Simulation summary

According to r2SCAN, TiVGaC (P63mc) has a magnetization M of 0.00 μB per atom.
According to r2SCAN, ordered Hf0.25Zr0.75O2 (I-42m) has a magnetization M of 0.00 μB per atom.
At the r2SCAN level, La2O (Fd-3m) shows a magnetization M of 0.40 μB per atom.
According to r2SCAN, MoCoP (Pnma) has a ρ_calc of 8.61 g/cm^3, an energy relative to the most stable decomposition products of -84 meV per atom, a cohesive energy of 5.14 eV atom⁻¹ and a density of states at the Fermi level of 0.36 per eV per atom.
According to r2SCAN, KAs (P212121) has a formation energy of -0.59 eV atom⁻¹. Measurements on it find a formation enthalpy of -102.9 kJ/mol, or -0.5332 eV/atom (298 K).
According to r2SCAN+DMFT at 600 K with a fixed double counting, paramagnetic, Fe3Pt (Fm-3m) has a paramagnetic DMFT band gap of 0.0 eV, a largest equal-time local moment along one axis in DMFT of 2.70 μ_B and a largest long-lived local moment along one axis in paramagnetic DMFT of 2.44 μ_B.
At the r2SCAN+U level, CuCdF4 (P21/c) shows a modulus of elasticity in shear of 23 GPa and a modulus of elasticity in tension of 60 GPa.
According to r2SCAN, Hf3TaGa2 (Fmm2) has a volume per atom of 18.7 Å³/atom.
At the PBEsol+DMFT at 600 K with a fixed double counting, paramagnetic level, MnRuAs (P-62m) shows a paramagnetic DMFT band gap of 0.0 eV, a largest equal-time local moment along one axis in DMFT of 3.73 μ_B and a largest long-lived local moment along one axis in paramagnetic DMFT of 3.58 μ_B.
At the r2SCAN level, Y4Cd3In (R-3m) shows a modulus of elasticity in shear of 33 GPa and a modulus of elasticity in tension of 84 GPa.
According to r2SCAN, Sc2NF (R-3m) has a formation energy of -2.30 eV atom⁻¹.
According to r2SCAN+U, NiGeTeO6 (P-31c) has a ρ_calc of 6.19 g/cm^3 and an energy relative to the most stable decomposition products of 18 meV per atom.
According to r2SCAN, the (102) surface of ScPd2Si2 (I4/mmm) has a surface energy per unit area of 1.47 J/m².
According to r2SCAN, BaAl2As2O7 (R32) has a magnetization M of 0.00 μB per atom.
At the r2SCAN level, the (121) facet of YInS3 (Pnma) shows an ionisation energy of 6.25 eV.
At the r2SCAN level, MnFeB2 (Amm2) shows a highest magnetic moment on any atom of 2.47 μ_B, a saturation magnetization of 1.55 T, a modulus of the electron spin polarization P(EF) of 19 % and a ferromagnetic stabilization energy relative to the lowest competing magnetic order of 43 meV per magnetic atom. When MnFeB2 (alloy, Pnma) is measured, the saturation moment per atom is 0.6816 μB (magnetometry).
At the r2SCAN+rVV10 level, Cu4TiS4 (I-42m) shows a modulus of elasticity in shear of 40 GPa and a modulus of elasticity in tension of 104 GPa.
At the r2SCAN level, Na8As2Te (Immm) shows a ρ_calc of 2.82 g/cm^3, an energy relative to the most stable decomposition products of 25 meV per atom and a cohesive energy of 2.19 eV atom⁻¹.
At the r2SCAN+U level, LiNiMnO4 (Imma) shows a ρ_calc of 4.57 g/cm^3 and an energy relative to the most stable decomposition products of 10 meV per atom.
At the r2SCAN level, the (10-10) facet of alpha-manganese(II) telluride shows a surface energy per unit area of 0.44 J/m².
According to r2SCAN, Ti5TaN6 (P63/mmc) has a magnetization M of 0.00 μB per atom.
According to r2SCAN, GaOF (P41212) has a magnetization M of 0.00 μB per atom.
At the r2SCAN+rVV10 level, Na3Ag3Bi2 (R-3m) shows a ρ_calc of 6.47 g/cm^3 and a cohesive energy of 2.48 eV atom⁻¹.
At the r2SCAN level, zirconium diarsenide (ZrAs2) (Pnma) shows a formation energy of -0.96 eV atom⁻¹.
According to r2SCAN, double perovskite barium nickel tungstate has a magnetization M of 0.00 μB per atom.
At the r2SCAN level, SrGe(BO3)2 (R-3) shows a formation energy of -2.59 eV atom⁻¹.
According to r2SCAN, YTaSi (P4/nmm) has a magnetization M of 0.22 μB per atom.
At the r2SCAN+U level, VP2O7 (P21) (remark: the magnetic order is undecided) shows a magnetization M of 0.10 μB per atom.
At the r2SCAN+rVV10 level, rock-salt yttrium monoarsenide shows a ρ_calc of 5.56 g/cm^3, an energy relative to the most stable decomposition products of -294 meV per atom, a cohesive energy of 5.54 eV atom⁻¹ and a density of states at the Fermi level of 0.08 per eV per atom. As measured, YAs (Fm-3m) has a density of 5.59 g/cm³ (cubic) and a cohesive energy of 1043 kJ/mol (heats of formation).
According to HSE06, olivine-type cadmium orthogermanate (Pnma) has a calculated band gap of 2.84 eV. In experiments on it, the band gap is 3.15 eV (powder, photoelectrolysis spectra).
At the r2SCAN level, AgGaSeS (Cc) shows an energy to release solid Se of 0.75 eV per Se atom and a first-step mass loss due to Se release of 13.7 %.
At the r2SCAN+U level, NbV2O7 (Pa-3) shows a magnetization M of 0.10 μB per atom.